Calculated properties

According to DFT-r2SCAN, ScZrP2 (Imma) has an energy of formation of -1.63 eV per atom. According to r2SCAN+D3(BJ), triclinic C8H5ClAs4 (P-1) has an energy of formation of 0.30 eV per atom. According to DFT-r2SCAN, monoclinic K3BP2 (C2/c) has a mean electron mass of 0.68 electron masses. According to DFT (LDA), tetragonal CdSnZn2Te4 (I-4) (remark: doubtful: the gap is so narrow that the bands may be inverted) has a mean electron mass of 0.21 electron masses. According to DFT-r2SCAN, HfZr3O8 (C2/m) (on the lattice of HfTi3O8) (remark: doubtful: a control may not isolate what it is meant to, or may not be quite as described) has a mean distance to the nearest neighbour of 2.014 Å and a mean distance from the Zr site to its 6 nearest neighbours of 2.028 Å. According to HSE06+D3, α-krypton difluoride (I4/mmm) (at 2 GPa) has a lowest optical phonon at the zone centre (negative if imaginary) of 155.9 cm⁻¹. According to PBEsol+D3(BJ), cubic Zn4STe3 (P-43m) has a volume of 25.4 Å³ per atom. According to DFT-r2SCAN, orthorhombic LiNaTa2S6 (Amm2) has an energy of formation of -1.07 eV per atom. According to DFT-PBEsol, rhombohedral scandium aluminate (R-3c) (remark: without LO-TO splitting) has a top optical phonon of 753 cm⁻¹. According to optB86b-vdW, trigonal In3AlP2As2 (P3m1) has a volume of 25.9 Å³ per atom. At the PBEsol+D3 level, trigonal MgCd2Te3 (P3m1) shows a mean electron mass of 0.10 electron masses. According to PET-OMat-S (machine-learned potential), orthorhombic LiMnZrS4 (Imma) (remark: doubtful: it relaxed to a cell whose proportions differ from the given one's by over 8%) has a volume of 20.5 Å³ per atom. At the DFT-HSE06 level, tetragonal Rb3AlF6 (I4/mmm) shows an energy of formation of -3.21 eV per atom. At the MACE-MPA-0 (machine-learned potential) level, cubic Nb3WCo8Al4 (Pm-3m) shows a volume of 12.9 Å³ per atom. According to PET-OMAD-S (machine-learned potential), Ir8Li3ZnGe4 (I4/mmm) has a volume of 13.1 Å³ per atom. At the SG4 level, orthorhombic TaV2Si6 (C222) (at 5 GPa) shows a volume of 12.8 Å³ per atom. According to r2SCAN-L, orthorhombic V15Co (Cmmm) has a density of states within about 0.4 eV of the Fermi level of 1.413 states/eV per atom. At the PET-OMAD-S (machine-learned potential) level, monoclinic Cd3Sn3Se4Te2 (C2/m) shows an energy of formation of -0.37 eV per atom. According to HSE06+D3, orthorhombic carbon disulphide (Pbcn) (at 1.5 GPa) has a volume of 24.1 Å³ per atom. According to r2SCAN+rVV10, orthorhombic Ti2VMoTe8 (Pmm2) has a volume of 26.9 Å³ per atom. According to DFT-r2SCAN, trigonal RbCrTe2O8 (P-3) has an energy of formation of -1.39 eV per atom. According to r2SCAN+D3(BJ), trigonal V2Pt3S5Se5 (P3m1) has a net moment of 0.15 μB per atom. At the MACE-MPA-0 (machine-learned potential) level, tetragonal Ir2ZnAl (P42/mmc) shows a volume of 13.7 Å³ per atom. According to SevenNet-l3i5 (machine-learned potential), monoclinic RbAsCl4 (C2) (remark: doubtful: it relaxed to a cell whose proportions differ from the given one's by over 8%) has a lowest optical phonon at the zone centre (negative if imaginary) of 31.87 cm⁻¹. According to rev-vdW-DF2, monoclinic IrSb3Se3S5 (Cm) has a volume of 23.4 Å³ per atom. According to DFT-PBEsol, tetragonal Ti4TaAl5 (P4/mmm) ((001) biaxial strain, ε = -1.6%) has a volume of 15.6 Å³ per atom. At the DFT-PBEsol level, orthorhombic As2TeO6 (Aea2) shows a mean electron mass of 0.58 electron masses. At the PET-OMat-S (machine-learned potential) level, tetragonal CoAg8 (I4/mmm) shows a bulk modulus of 91 GPa. Measurements on MnF2 (rutile, P42/mnm) find an ordered moment of 5.04 μB (single crystal, for Mn, high-energy nonresonant magnetic x-ray diffraction). According to LMBJ, tetragonal manganese difluoride (P4/nbm) has a largest spin moment on one atom of 4.722 μB. At the SevenNet-0 (machine-learned potential) level, rhombohedral SrB2PtO6 (R-3) ((0001) biaxial strain, ε = -3.6%) shows an energy relative to the unstrained cell of 19.73 meV/atom and a mean in-plane stress, positive in tension of -7.399 GPa. At the HSE12s level, rhombohedral YCuO3 (R-3c) ((0001) biaxial strain, ε = +1.6%) shows a density of states within about 0.2 eV of the Fermi level of 0.172 states/eV per atom, an energy relative to the unstrained cell of 6.206 meV/atom and a mean in-plane stress, positive in tension of 5.803 GPa. At the r2SCAN+rVV10 level, tetragonal SrCaTi2O6 (I-42m) (remark: doubtful: it includes the strain energy of another functional's geometry) shows an energy of formation of -3.54 eV per atom.